Calculations on MgY₂Te₄ [P6̄m2, hexagonal] (biaxial ε∥ = -1%, (0001) plane) with revPBE yield an electron effective mass of 1.03 mₑ.

Calculations on WMoSSe3 [Pmn21] (+0.5% biaxial strain in the (010) plane) with PBE+D3(BJ) yield a directionally averaged hole effective mass (harmonic mean) of 0.798 mₑ, a strain-induced change in total energy of 0.598 meV atom⁻¹ and a mean in-plane stress σ∥ (positive = tensile) of 1.188 GPa.

Calculations on CuInSe₂ [P3m1, trigonal] (biaxial ε∥ = +1%, (0001) plane) with GGA-PBEsol yield an average volume per atom of 24.4 Å^3/atom. In the lab, unstrained CuInSe2 (I-42d) shows a volume of 24.24 Å³/atom (diffraction).

Calculations on an ultrathin sheet of Hf₂PtS₅Se (in-plane uniaxial ε = -1%, ⊥ shortest lattice translation) with GGA-PBE yield an in-plane strain perpendicular to the loading direction of 0.145 %.

Calculations on rock-salt RbI [Fm3̄m, cubic] (at 4.5 GPa) with rSCAN yield a directionally averaged hole effective mass (harmonic mean) of 0.838 mₑ.

With GGA-PBEsol, we obtain for Ta3VC2 [P63/mmc] a formation energy from the elements of -0.39 eV per atom.

With PET-MAD-S 1.6 (machine-learned potential), we obtain for δ3-MoN (ε_[0001] = +1.5%, uniaxial) an average volume per atom of 10.1 Å^3/atom. Experimentally, unstrained MoN (P63mc) has a volume of 10.01 Å³/atom (diffraction).

Calculations on GaAlAsSb [P3m1, trigonal] with r2SCAN meta-GGA yield a directionally averaged hole effective mass (harmonic mean) of 0.153 mₑ.